DFT results

Be₂Cd₃Se₅ (Imm2); DD-r²SCANH; calculated minimum vertical band gap 2.497 eV
K2Au2ZrTe4 (C222); r²SCANh; calculated minimum vertical band gap 1.552 eV; median photon energy hν for optical transitions 4.098 eV
Cs₂F₆Ir (Fm-3m), under biaxial strain of +1% in the (111) plane; CHGNet 0.3.0 (machine-learned potential); mean atomic volume 22 A^3/atom [measured: unstrained Cs2F6Ir (P-3m1): volume 18.78 Å³/atom (296 K, diffraction)]
BaLiP (P6₃/mmc); RPA@r²SCAN (remark: doubtful: it includes the strain energy of another functional's geometry); formation energy -1.1 eV per atom
NiPt₂Ru₃ (P3m1); PBEsol; mean atomic volume 14 A^3/atom
AsInPPd₅Y (P4mm); rSCAN; N(E) within ~0.2 eV of EF 0.397 states/eV per atom
S₃Se₂SnZn₄ (Imm2); PBEsol; harmonic average of the effective mass of holes over crystal directions 0.928 m_0
Ag₃Zn (Fm-3m); PBEsol; mean atomic volume 16 A^3/atom
Ca₂CdTe₃ (Immm); PET-OMAD-S (machine-learned potential); shear modulus (VRH average) 22.36 GPa; E_VRH 56.42 GPa; νH 0.262; longitudinal wave velocity of the polycrystalline aggregate 3.605 km/s; S-wave velocity of the polycrystalline material 2.048 km/s; Debye temperature derived from elastic moduli 218.5 K
Ga2SSe2 (R3m); LDA (remark: doubtful: it includes the strain energy of another functional's geometry); formation energy -0.5 eV per atom
baddeleyite-type FOSc, under biaxial strain of -1% in the (001) plane; r2SCAN; unit-cell parameter a 5.131 Å; unit-cell edge length b 5.107 Å; lattice parameter c 5.280 Å; mass per unit volume 3.888 g/cm³; mean distance to the closest neighbouring atom 2.083 Å; minimum first-shell coordination distance d_min of F 2.123 Å [measured: FOSc (P21/c): a = 5.167, b = 5.147, c = 5.248 Å (experimental cell quoted from Mater. Res. Bull. 14, on the paper's own axes)]
Fe₂Ni₅Zn (I4/mmm); MACE-MPA-0 (machine-learned potential); incompressibility 170 GPa